HSEsol predicts that monoclinic Bi2CdS4 (C2/m, No. 12) has an average volume per atom of 24 Å³/atom.
rev-vdW-DF2 predicts that cubic DyNiSb (F-43m, No. 216) has an average volume per atom of 21 Å³/atom. In experiments on it, the volume is 20.92 Å³/atom (diffraction).
PBEsol predicts that monoclinic germanium phosphide (C2/m, No. 12) has an average volume per atom of 20 Å³/atom. Experiment gives it a volume of 20.75 Å³/atom (90 K, diffraction).
revTPSS predicts that CuAlTe2 (I-42d) has an average volume per atom of 27 Å³/atom.
vdW-DF2 predicts that orthorhombic strontium plumbate has an average volume per atom of 16 Å³/atom. In the lab, SrPbO3 (Pnma) shows a volume of 14.54 Å³/atom (diffraction).
B3LYP predicts that orthorhombic NaB15 (Imma, No. 74) has an average volume per atom of 8 Å³/atom. Experimentally, it has a volume of 7.92 Å³/atom (diffraction).
revPBE gives monoclinic Y2Mo4O15 (P21/c, No. 14) an average volume per atom of 18 Å³/atom. Experimentally, it has a volume of 15.79 Å³/atom (293 K, diffraction).
LDA predicts that InSb2S4Cl (C2/m) has an average volume per atom of 23 Å³/atom. Experiment gives it a volume of 24.32 Å³/atom (293 K, diffraction).
r2SCAN+D3 gives spinel ZnCr2Se4 (remark: D3 may have made this false) an average volume per atom of 20 Å³/atom.
optB88-vdW gives Dy2O3 (Ia-3) an average volume per atom of 15 Å³/atom. In the lab, it shows a volume of 15.01 Å³/atom (diffraction).
LDA predicts that A-type praseodymium sesquioxide (P-3m1, No. 164) has an average volume per atom of 15 Å³/atom. Experiment gives Pr2O3 (P321) a volume of 15.40 Å³/atom (diffraction).
PET-OMat (a learned potential that was trained on PBE), at its own relaxed structure and not DFT's predicts that MnP-type iridium monosilicide has an average volume per atom of 15 Å³/atom. In the lab, IrSi (Pnma) shows a volume of 13.99 Å³/atom (diffraction).
LDA gives orthorhombic LaAl (Cmcm, No. 63) an average volume per atom of 25 Å³/atom.
BLYP predicts that tetragonal terbium tetraboride (P4/mbm, No. 127) has an average volume per atom of 10 Å³/atom. When TbB4 (P4/mbm) is measured, the volume is 10.25 Å³/atom (diffraction).
PBE predicts that orthorhombic Eu3In2P4 (Pnnm, No. 58) has an average volume per atom of 25 Å³/atom. In experiments on it, the volume is 25.59 Å³/atom (90 K, diffraction).
r²SCAN predicts that Pb4Ga4GeS12 (P-421c) has an average volume per atom of 24 Å³/atom. As measured, it has a volume of 23.43 Å³/atom (293 K, diffraction).